Simulation summary

| compound | symmetry | system | method | result | experimental value |
|---|---|---|---|---|---|
| LiCdI<sub>3</sub> | C2/m | +0.8% uniaxial strain along [100] | HSE06+D3 | unit-cell parameter a 14.78 Å; cell length b 4.328 Å; c lattice constant 11.96 Å; crystal density 4.350 g/cc; mean nearest-neighbour distance 2.810 Å; minimum first-shell distance around Li 2.844 Å | - |
| InSnSb | R3m | - | r2SCAN | unit-cell parameter a 4.286 Å; c lattice constant 33.73 Å; crystal density 6.597 g/cc; mean nearest-neighbour distance 3.033 Å | - |
| thortveitite-type In<sub>2</sub>Si<sub>2</sub>O<sub>7</sub> | - | -4.5% biaxial strain in the (010) plane | HSE06 | unit-cell parameter a 6.339 Å; cell length b 9.097 Å; c lattice constant 4.505 Å; crystal density 5.217 g/cc; mean nearest-neighbour distance 1.704 Å; minimum first-shell distance around Si 1.588 Å | In2Si2O7 (C2/m): a = 6.626, b = 8.604, c = 4.707 Å (single crystal, 300 K, single-crystal X-ray diffraction, on the paper's own axes); unstrained In2Si2O7 (C2/m): density = 5112 kg/m³ |
| Cr<sub>3</sub>MnSe<sub>8</sub> | R-3m | -1.5% biaxial strain in the (0001) plane | rev-vdW-DF2 | unit-cell parameter a 6.819 Å; c lattice constant 18.11 Å; crystal density 5.756 g/cc; mean nearest-neighbour distance 2.464 Å; minimum first-shell distance around Se 2.460 Å; longest Se bond length in the first coordination shell 2.475 Å | - |
| Hf2TiPd2Ni2P4 | Pm | at 8 GPa | r2SCAN | unit-cell parameter a 6.161 Å; cell length b 3.649 Å; c lattice constant 7.037 Å; crystal density 9.016 g/cc; mean nearest-neighbour distance 2.340 Å; mean distance between the P site and its first-shell neighbors 2.468 Å | - |
| Ni<sub>5</sub>LiP | P4/mmm | +4.5% uniaxial strain along [110] | r2SCAN | unit-cell parameter a 3.622 Å; c lattice constant 5.984 Å; crystal density 7.014 g/cc; mean nearest-neighbour distance 2.296 Å; minimum first-shell distance around Ni 2.218 Å; longest Ni bond length in the first coordination shell 2.613 Å | - |
| Mn<sub>2</sub>FeAs | F-43m | -0.5% uniaxial strain along [111] | PBEsol | unit-cell parameter a 5.633 Å; crystal density 8.945 g/cc; mean nearest-neighbour distance 2.427 Å; minimum first-shell distance around As 2.425 Å; longest As bond length in the first coordination shell 2.443 Å; mean transverse strain ε<sub>trans</sub> 0.138 % | - |
| RbLiCuAs | P21/m | +3% biaxial strain in the (001) plane | HSE06 | unit-cell parameter a 6.521 Å; cell length b 5.127 Å; c lattice constant 6.439 Å; crystal density 3.576 g/cc; mean nearest-neighbour distance 2.665 Å; minimum first-shell distance around Rb 3.334 Å | - |